DFT results

Bi2Sb2Se3Te3 (Cm), sheet, 2 layers by RPBE+D3 (remark: doubtful) → CBM depth below vacuum 4.77 eV
AsGa, (110) surface plane, 4.0 Å film by DFT (r2SCAN) → CBM depth below vacuum 3.59 eV; vs experiment: electron affinity = 4.07 eV (single crystal, (110) face, photoelectric threshold minus gap)
hexagonal LiO, (112̄0) surface plane, 4.7 Å film by PW91 → CBM depth below vacuum 2.60 eV
CdNaSb (Pnma), (010) surface plane, 9.4 Å film by DFT (LDA) → CBM depth below vacuum 3.75 eV
ordered In₀.₇₅Ga₀.₂₅P (R3m), (112̄0) surface plane, 8.2 Å film by DFT-PBEsol → CBM depth below vacuum 4.00 eV
Sb₂Se₃ (Pnma), two-dimensional (2D) nanosheet, 2 layers by DFT (LDA) → CBM depth below vacuum 4.35 eV; vs experiment: Sb2Se3 (Pnma): electron affinity = 4.15 eV
Bi₂Se₃, two-dimensional (2D) nanosheet by HSE06+D3(BJ) → CBM depth below vacuum 4.89 eV
AlGa5Se3S3, sheet by DFT (r2SCAN) (remark: doubtful) → CBM depth below vacuum 3.48 eV
Li2SiO3 (Cmc21), (110) surface, 4.6 Å film by PBE+D3(BJ) → CBM depth below vacuum 2.42 eV
rhombohedral InSe, two-dimensional (2D) nanosheet, 3 layers by r2SCAN+rVV10 → CBM depth below vacuum 4.59 eV; vs experiment: InSe (layered, R3m): electron affinity = 4.45 eV (few layers)
MoS₄Se₂W₂ (Cm), two-dimensional (2D) nanosheet, 2 layers by HSE06@PBE (remark: doubtful) → CBM depth below vacuum 3.58 eV
Al3As2Sb (P3m1), (11-20) surface, 4.1 Å film by DFT-PBE → CBM depth below vacuum 3.57 eV
HfO₄Sn (Cmmm), (100) surface plane, 10.2 Å film by DFT (LDA) → CBM depth below vacuum 6.53 eV
ordered Hf₀.₅Zr₀.₅O₂ (P2₁), (100) surface plane, 5.1 Å film by DFT (r2SCAN) → CBM depth below vacuum 3.64 eV
galena (PbS) (Fm3̄m), (001) surface plane, 18.0 Å film by hybrid DFT (HSE06) → CBM depth below vacuum 3.19 eV; vs experiment: PbS (Fm-3m): electron affinity = 4.6 eV (300 K)
ordered Sn₀.₅Ge₀.₅S₀.₅Te₀.₅ (R3m), (112̄0) surface plane, 6.2 Å film by DFT-PBEsol → CBM depth below vacuum 4.17 eV
huebnerite MnO₄W, (001) surface plane, 5.0 Å film by DFT-PBE → CBM depth below vacuum 3.97 eV
Cd₂P₂Sr (P3̄m1), (0001) surface plane, 22.0 Å film by HSE06@PBE → CBM depth below vacuum 3.25 eV
Mg₂N₂Sr (P3̄m1), (112̄0) surface plane, 3.6 Å film by DFT (LDA) → CBM depth below vacuum 2.91 eV
AlSb, (110) film, about 9 Å thick by RPBE → CBM depth below vacuum 3.86 eV
t-HfO₂, (100) surface plane, 3.6 Å film by HSE06@PBE → CBM depth below vacuum 1.67 eV; vs experiment: HfO2 (phase not stated): electron affinity = 2.5 eV
K2PdCl6 (Fm-3m), (111) surface, 17.2 Å film by DFT (r2SCAN) → CBM depth below vacuum 5.73 eV
O₅TaV (P2₁/m), (010) surface plane, 9.3 Å film by vdW-DF-cx → CBM depth below vacuum 5.08 eV
ordered Sn₀.₅Ge₀.₅Se (Pmc2₁), two-dimensional (2D) nanosheet, 4 layers by rev-vdW-DF2 (remark: doubtful) → CBM depth below vacuum 4.76 eV